According to r²SCAN, ScLa3Ge3 in Cc, monoclinic has a volume of 27.1 Å³/atom. According to r²SCAN, Nb2Sr2O5 in P4/mmm, tetragonal has a volume of 14.3 Å³/atom. At the r2SCAN+U level, MnY3O6 in P2/c, monoclinic shows a volume of 13.1 Å³/atom. According to r²SCAN, TiGaBa3N4 in C2, monoclinic has a volume of 20.2 Å³/atom. At the r²SCAN level, Co3IrPt2 in P4/mmm shows a volume of 13.3 Å³/atom. According to r2SCAN+rVV10, DyAl2PBr6 in Ccce has a volume of 32.0 Å³/atom. According to r2SCAN+rVV10, GeSiS in P-1, triclinic has a volume of 22.3 Å³/atom. At the r2SCAN+rVV10 level, patrónite (VS4) shows a volume of 21.0 Å³/atom. When it is measured, the volume is 20.99 Å³/atom (diffraction). At the r²SCAN level, ordered Sn0.5Ge0.5 in C2/m, monoclinic shows a volume of 28.7 Å³/atom. At the r²SCAN level, ordered TaMo2Ga0.75Al0.25B4 in Pmmm, orthorhombic shows a volume of 10.3 Å³/atom. At the r2SCAN+rVV10 level, AlZn3As3 in I-4m2, tetragonal shows a volume of 20.8 Å³/atom. At the r²SCAN level, AlNiSb in F-43m, cubic shows a volume of 17.2 Å³/atom. At the r²SCAN level, CuLaO2 in P4/mmm, tetragonal shows a volume of 13.4 Å³/atom. When CuLaO2 (R-3m) is measured, the volume is 18.10 Å³/atom (diffraction). According to r2SCAN+rVV10, Sn3SbAs in R-3m has a volume of 27.1 Å³/atom. According to r2SCAN+U, rutile HfO2 has a volume of 12.6 Å³/atom. As measured, HfO2 (P21/c) has a volume of 11.53 Å³/atom (diffraction). According to r2SCANh, TiP2Se6 in R3, rhombohedral has a volume of 27.3 Å³/atom. At the r2SCAN+U level, AlFe2O4 in Imma, orthorhombic shows a volume of 10.2 Å³/atom. According to r²SCAN, Ga3MoZr in Pmma, orthorhombic has a volume of 16.9 Å³/atom. According to r2SCAN+rVV10, Pt3S2 in Pnnm, orthorhombic has a volume of 16.6 Å³/atom. At the r²SCAN level, Au2Ta in I4/mmm, tetragonal shows a volume of 17.6 Å³/atom. At the r2SCAN+rVV10 level, IrSnS4 in Pm, monoclinic shows a volume of 19.5 Å³/atom. According to r²SCAN, CuGe12Si16P3 in P1, triclinic has a volume of 20.7 Å³/atom. At the r2SCAN+rVV10 level, ZrScAg3Te5 in C2/m, monoclinic shows a volume of 26.1 Å³/atom. According to r2SCAN+U, FeV2O5 in P-1 has a volume of 12.2 Å³/atom.